Calculated properties

Ag4MgGe in P-6m2 was studied in SevenNet-l3i5 (machine-learned potential) (remark: without LO-TO splitting), where its ω_max(Γ) equals 241 cm^-1. Within PBE, a 2D sheet of GaTe (remark: without LO-TO splitting) is found to have an ω_max(Γ) of 270 cm^-1. cubic SrZrO3 in Pm-3m (at 6 GPa) was studied in PBEsol (remark: without LO-TO splitting), where its ω_max(Γ) equals 619 cm^-1. Within PBE, Pt2Pd in P-3m1 (remark: without LO-TO splitting) is found to have an ω_max(Γ) of 186 cm^-1. B3 MgO (at the lattice parameters of ZnO) was studied in MACE-MPA-0 (machine-learned potential) (remark: without LO-TO splitting), where its ω_max(Γ) equals 430 cm^-1. In the lab, unstrained MgO (rocksalt, Fm-3m) shows a highest zone-centre phonon of 401 cm⁻¹ (powder, IR absorption). Within PET-OMAD-S (machine-learned potential), Ga2NSb in P-4m2 (remark: without LO-TO splitting) is found to have an ω_max(Γ) of 439 cm^-1. HfSiC2 in P3m1 was studied in MACE-MPA-0 (machine-learned potential) (remark: without LO-TO splitting), where its ω_max(Γ) equals 767 cm^-1. Within PBE, ordered InP0.5As0.5 in P3m1 (remark: without LO-TO splitting) is found to have an ω_max(Γ) of 288 cm^-1. Within Stillinger-Weber (force field), ordered Cd0.75Zn0.25Se in P3m1 (remark: without LO-TO splitting) is found to have an ω_max(Γ) of 311 cm^-1. Ti2N2ClBr in Pmm2 (-0.75% biaxial strain in the (001) plane) was studied in PBE+D3(BJ) (remark: without LO-TO splitting), where its ω_max(Γ) equals 665 cm^-1. Within PET-MAD-S 1.6 (machine-learned potential), K2WAgCl6 in Fm-3m (remark: without LO-TO splitting) is found to have an ω_max(Γ) of 348 cm^-1. ordered W0.5Mo0.5S2 in P-6m2 (ε_[11-20] = +1%, uniaxial) was studied in PET-OMAD-S+D3(BJ) (machine-learned potential) (remark: without LO-TO splitting), where its ω_max(Γ) equals 465 cm^-1. Within PBEsol, KMgH3 in Pm-3m ((001) in-plane biaxial strain of -0.75%) (remark: without LO-TO splitting) is found to have an ω_max(Γ) of 1259 cm^-1. wurtzite HgTe in P6_3mc (at the lattice parameters of CdTe) was studied in PBEsol (remark: without LO-TO splitting), where its ω_max(Γ) equals 141 cm^-1. As measured, HgTe (zinc blende, F-43m) has a highest zone-centre phonon of 116 cm⁻¹ (film, 1.5 K, resonant Raman scattering). Within GFN1-xTB (tight binding), ordered AlSb0.25As0.75 in P-43m (remark: without LO-TO splitting) is found to have an ω_max(Γ) of 363 cm^-1. Within PET-OMAD-S (machine-learned potential), ordered Ge0.5Sn0.25Si0.25N in I-4 (remark: without LO-TO splitting) is found to have an ω_max(Γ) of 765 cm^-1.